1. C2SiW (R3m, #160), neutral C monovacancy (4-fold site), simulation box of 28 atoms: DFT-PBEsol average DOS within approximately ±0.4 eV of the Fermi level 0.403 states/eV per atom
2. monoclinic InSe (C2/m), sheet, 4 layers: PBE+D3 effective mass of electrons 0.31 m0
3. (010) Ga-I surface, slab thickness = 11.5 Å: DFT (LDA) vacuum work function 4.6 eV; vs measured: Ga (orthorhombic, Cmce): work function = 4.2 eV
4. (11-20) BeO2Zn surface (P3m1, #156), slab thickness = 4.5 Å: rSCAN ionization potential (IP) 6.5 eV
5. O3SZn4 (P-43m, #215): DFT-PBE Hill shear modulus 37.73 GPa, E_VRH 101.4 GPa, E_mix (ref. ZnO and ZnS, both F-43m) 74.31 meV/atom, Poisson's ratio (Hill) 0.344, aggregate compressional wave velocity V_P 5.609 km s⁻¹, polycrystalline transverse sound velocity 2.737 km s⁻¹
6. AlIn3N2P2 (Cm): DFT-PBE ρ 5.006 g/cm³, avg. NN distance r_NN 2.182 angstrom, cell length a 12.51 angstrom, cell parameter along the b axis 7.449 angstrom, lattice constant c 9.071 angstrom, conventional unit cell angle β 133.6 deg
7. (110) AgAlCoPt surface (F-43m, #216), slab thickness = 8.6 Å: DFT-r2SCAN (remark: doubtful) magnetic moment per atom 0.4 μB/atom
8. FeGe2Mo (P21, #4): PET-OMat-S (machine-learned potential) E_form -0.1 eV per atom
9. GaAl3PAs3 (Pm): PET-OMAD-S (machine-learned potential) E_form -0.4 eV per atom
10. (11-20) HgMgSeTe surface (R3m, #160), slab thickness = 8.9 Å: DFT-PBE ionization potential (IP) 5.5 eV
11. N-phase NaNbO3: SevenNet-l3i5 (machine-learned potential) volume per atom 13 Å³ per atom; vs measured: volume = 11.93 Å³/atom (84 K, diffraction)
12. BrCl3Cs2Rb2 (Pmm2, #25), neutral Rb self-interstitial, 32-atom supercell at +0.8% (100) epitaxial strain, {110} in tetragonal indexing: DFT-r2SCAN (remark: doubtful: the moment doesn't fit the electron count, so bands are partly filled on this k-mesh) total magnetic moment per cell 0.750 μ_B, maximum local spin moment 0.041 μ_B
13. (11-20) wurtzite AgBr surface, slab thickness = 4.4 Å: DFT-PBE (remark: doubtful: it includes the strain energy of another functional's geometry) γ_surf 0.1 J/m²
14. C7Ta5Zr2 (C2/m, #12), neutral Zr monovacancy, simulation box of 28 atoms: DFT-PBEsol average outward movement of the atoms coordinating the defect site 0.015 angstrom, maximum host-atom displacement 0.125 angstrom
15. InN6Si2YZn2 (P1, #1): DFT-PBEsol E_mix (ref. YZnSiN3 and InZnSiN3, both Cc) 3.594 meV/atom
16. (010) CGe2Si2Sn surface (Cm, #8), slab thickness = 3.7 Å: DFT-PBE CBM depth below vacuum 4.1 eV
17. GeIn2O7Si (Cm, #8): PBEsol+D3(BJ) (remark: doubtful: it includes the strain energy of another functional's geometry) E_mix (ref. In2Si2O7 and In2Ge2O7, both C2/m) 1.475 meV/atom
18. (001) GdFeO3-type BaS3Zr surface, slab thickness = 10.6 Å: DFT-PBE γ_surf 0.5 J/m²
19. Al3GaO8Zn2 (R-3m, #166), neutral O monovacancy (next to 3 Al and 1 Zn), simulation box of 28 atoms: DFT-PBEsol average outward movement of the atoms coordinating the defect site -0.088 angstrom, maximum host-atom displacement 0.398 angstrom
20. orthorhombic NaO3Ta (Pnma, #62): SevenNet-0 (machine-learned potential) volume per atom 12 Å³ per atom; vs measured: volume = 11.74 Å³/atom (diffraction)
21. CdS6Zn5 (P3m1, #156), In replacing Zn (site 3 of 5), substitution level 1/15: DFT-PBE cell length a 3.935 angstrom, lattice constant c 19.40 angstrom, mean distance between the dopant and its 4 nearest neighbours 2.647 angstrom, relative change in mean atomic volume 2.500 %
22. Cd4HgS5 (R3m, #160): Stillinger-Weber (force field) compression modulus 62 GPa
23. Ba2O9SrTi3 (Pm, #6), neutral Ti monovacancy (site 1 of 2), simulation box of 30 atoms: DFT-PBEsol computed maximum bandgap in the neighbourhood of the Fermi energy 2.236 eV, computed energy of the lowest unoccupied state relative to the highest occupied state 0.000 eV
24. InN3Sc2 (P-3m1, #164), neutral N monovacancy (site 2 of 4), vs. pure elements, 36 atoms/cell: PET-OMat-S (machine-learned potential) formation enthalpy 1.2 eV